First-principles data

CaLiCl3 (R3c) by rev-vdW-DF2 -> volume 23 Å³ per atom
AlPtTa (F-43m) by r2SCAN -> volume 18 Å³ per atom
CdSrBaB2O6 (Cm) by r2SCAN+D3(BJ) -> volume 13 Å³ per atom
Ge3P4 (Fd-3m) by rev-vdW-DF2 -> volume 20 Å³ per atom
Bi2In2Te5 (P-3m1) by HSE06+D3(BJ) -> volume 30 Å³ per atom
CuAu3 (I4/mmm) by r2SCAN -> volume 16 Å³ per atom; vs experimental value: CuAu3 (Pm-3m): volume 17.07 Å³/atom (diffraction)
Li2SrGeS4 (I-42m) by PET-MAD-S 1.6 (machine-learned potential) -> volume 21 Å³ per atom; vs experimental value: volume 20.73 Å³/atom (293 K, diffraction)
Sn4HfS6Se4 (P3m1), +1.5% (0001) biaxial strain by r2SCAN+D3(BJ)-ATM -> volume 25 Å³ per atom
ZnHg2MgS4 (I-42m) by PBEsol -> volume 23 Å³ per atom
Si3GeSn2 (P3m1), -0.75% (0001) biaxial strain by HSE06 -> volume 25 Å³ per atom
Ge3SnSeTe3 (P4/mmm) by HSE06 -> volume 27 Å³ per atom
hexagonal zirconium monoxide by HSE12 -> volume 13 Å³ per atom; vs experimental value: ZrO (Fm-3m): volume 12.33 Å³/atom (diffraction)
Ca4As2ClI (R-3m) by r2SCAN -> volume 29 Å³ per atom
InCo2Y2 (Immm) by PET-OMat-S (machine-learned potential) -> volume 20 Å³ per atom
Sc4C2SbAs (P-6m2) by PET-OMat-S (machine-learned potential) -> volume 17 Å³ per atom
PdLaCa (I4mm) by rMS-RPBEl -> volume 31 Å³ per atom
layered hexagonal MoMgN2, +3% (10-10) biaxial strain by r2SCAN -> volume 10 Å³ per atom; vs experimental value: unstrained MoMgN2 (P63/mmc): volume 9.68 Å³/atom (298 K, diffraction)
InIrFeZr (F-43m) by SCAN -> volume 16 Å³ per atom
CoPdAg2In (P3m1) by PBEsol -> volume 17 Å³ per atom
K6OTe2 (P-3m1) by PBEsol -> volume 32 Å³ per atom
BaCa2Zn3O3S3 (R3) by PBEsol -> volume 18 Å³ per atom
HfTiSi2S8 (I-4m2) by r2SCAN+D3(BJ)-ATM -> volume 20 Å³ per atom
Mn2CaO8 (P-3m1) by LDA+U -> volume 13 Å³ per atom
Ni3PtFeCu (P4mm) by PBEsol -> volume 12 Å³ per atom